We ran optB88-vdW on a sheet of 2H-TaS2 (space group P63/mmc) (4 layers) and found that its work function φ is 6.20 eV. As measured, TaS2 (P63/mmc) has a work function of 5.6 eV.
We ran DFT (PBEsol) on the (010) surface of TiPdSi2 (space group P21/m) (3.5 Å film) and found that its work function φ is 4.60 eV.
We ran DFT (PBE) on the (001) surface of Nb (space group Im-3m) (11.4 Å film) and found that its work function φ is 3.54 eV. In the lab, it shows a work function of 4.02 eV (bcc, single crystal, (001) face).
When a (11-20)-oriented surface of hexagonal CoZn (space group P-6m2) (3.8 Å film) is calculated with DFT (PBEsol), the work function φ is 4.04 eV.
We ran DFT-LDA on a (0001)-oriented surface of C40 NbSi<sub>2</sub> (6.6 Å film) and found that its work function φ is 4.33 eV. In experiments on NbSi2 (P6222), the work function is 4.19 eV (298 K).
When a (0001)-oriented surface of hcp Rh (8.8 Å film) is calculated with DFT (PBE), the work function φ is 5.25 eV. When Rh (Fm-3m) is measured, the work function is 4.98 eV (thermionic emission).
We ran DFT (PBEsol) on a (110)-oriented surface of tetragonal TaWMo (space group I4mm) (9.0 Å film) and found that its work function φ is 4.68 eV.
When a (001) film of NiSi (about 11 Å thick, with Pt for the outermost Ni) is calculated with DFT (PBEsol), the work function φ is 4.67 eV.
We ran DFT (PBE) on the (100) surface of HfNi2Si2 (space group I4/mmm) (3.8 Å film) and found that its work function φ is 4.41 eV.
We ran DFT (PBE) on the (100) surface of Ta2Nb3WC6 (space group C2/m) (14.1 Å film) and found that its work function φ is 4.15 eV.
When a sheet of 3R-NbS<sub>2</sub> (3 layers) is calculated with MS2, the work function φ is 6.23 eV.
When a sheet of orthorhombic MnFeSeTe (space group Pmm2) (1 layer) is calculated with PBE+D3(BJ) (remark: doubtful), the work function φ is 4.29 eV.
When a (100)-oriented surface of orthorhombic CrAs (space group Pnma) (8.4 Å film) is calculated with r2SCAN meta-GGA (remark: doubtful: the cells may differ in a second way, such as a distortion that only some of them made, so their differences needn't come from the stated change), the work function φ is 5.41 eV.
We ran DFT (PBEsol) on a (11-20)-oriented surface of hexagonal TaPbS<sub>2</sub> (space group P6<sub>3</sub>/mmc) (5.1 Å film) and found that its work function φ is 4.19 eV.
We ran BLYP on a (11-20)-oriented surface of O3-type NaCrS<sub>2</sub> (3.5 Å film) and found that its work function φ is 3.50 eV.
When the (10-11) surface of AgAl (space group R-3m) (7.7 Å film) is calculated with PW91, the work function φ is 3.91 eV.
When a (100)-oriented surface of tetragonal Co<sub>3</sub>Ag (space group I4/mmm) (5.5 Å film) is calculated with DFT (PBE), the work function φ is 4.56 eV.
When a (11-20)-oriented surface of θ-TaN (7.3 Å film) is calculated with DFT (PBE), the work function φ is 4.48 eV. As measured, TaN (phase not stated) has a work function of 4.3 eV (film, approximate, gate metal).
When the (100) surface of LaNiBN (space group P4/nmm) (3.8 Å film) is calculated with r2SCAN meta-GGA, the work function φ is 2.68 eV.
We ran AM05 on a (111)-oriented surface of L12 ScPt<sub>3</sub> (9.2 Å film) and found that its work function φ is 4.62 eV.
When a (110)-oriented surface of cubic CoCuAl (space group F-43m) (3.9 Å film) is calculated with r2SCAN meta-GGA, the work function φ is 4.24 eV.
When a sheet of monoclinic PdNb<sub>2</sub>S<sub>6</sub> (space group C2/m) (1 layer) is calculated with DFT-LDA, the work function φ is 5.92 eV.
When a (100)-oriented surface of tetragonal LaIrSi<sub>3</sub> (space group I4mm) (4.3 Å film) is calculated with DFT-LDA, the work function φ is 4.53 eV.
When a (010)-oriented surface of orthorhombic ordered Hf<sub>0.6</sub>Zr<sub>0.4</sub>C (space group Immm) (4.6 Å film) is calculated with DFT (PBEsol) (remark: doubtful), the work function φ is 3.10 eV.